DFT results

Task: estimate the r²SCAN result for LaCoAs2 (P4/nmm) (no spin).
Answer: ρ 7.24 g/cm^3, cohesive energy 4.49 eV atom⁻¹ and N(E$_{F}$) 0.736 per eV per atom

Q: What does r²SCAN give for GdNi$_{4}$In (F$\bar{4}$3m, No. 216)?
A: The ρ is 9.77 g/cm^3, the E$_{compound}$ − E$_{competing}$ phases is -14 meV atom⁻¹, the cohesive energy is 4.51 eV atom⁻¹ and the N(E$_{F}$) is 0.65 per eV per atom.

Task: estimate the HSEsol result for CsKHg$_{2}$Cl$_{6}$ (I422, No. 97).
Answer: V/N 29.7 Å3/atom

Task: estimate the r²SCAN result for RuGa$_{2}$ (I4/mmm, No. 139).
Answer: net magnetization 0.00 μB per atom

Task: estimate the r²SCAN result for K2NaInBr4 (P4/mmm).
Answer: ρ 3.25 g/cm^3, E$_{compound}$ − E$_{competing}$ phases 40 meV atom⁻¹ and cohesive energy 2.91 eV atom⁻¹

Q: What does optB86b-vdW give for PbO (Aem2, No. 39)?
A: The V/N is 19.0 Å3/atom.
In experiments on PbO (P4/nmm), the volume is 19.65 Å³/atom (30 K, diffraction).

Q: What does r2SCAN+U give for NaMnF$_{4}$ (C2/c, No. 15)?
A: The ρ is 3.48 g/cm^3 and the E$_{compound}$ − E$_{competing}$ phases is 25 meV atom⁻¹.

Q: What does HSE06 give for orthorhombic CaZrO$_{3}$ (Pnma, No. 62)?
A: The theoretical direct gap E$_{g}$^dir is 5.68 eV, the ρ is 4.63 g/cm^3 and the E$_{compound}$ − E$_{competing}$ phases is -20 meV atom⁻¹.
In experiments on it, the density is 4.621 g/cm³ (perovskite type, X-ray cell volume).

Task: estimate the r²SCAN result for GdMg$_{2}$N$_{2}$ (P$\bar{3}$m1, No. 164).
Answer: V/N 13.3 Å3/atom

Q: What does HSE06 give for BaSrScNbO6 (R3)?
A: The net magnetization is 0.00 μB per atom.

Task: estimate the r²SCAN result for ZrAl (R-3m).
Answer: theoretical band-gap energy 0.00 eV
Measurements on ZrAl (Cmcm) find a band gap of 0 eV (metallic, no gap).

Task: estimate the r2SCAN+rVV10 result for FeTaSe$_{3}$ (P2$_{1}$/m, No. 11).
Answer: net magnetization 0.00 μB per atom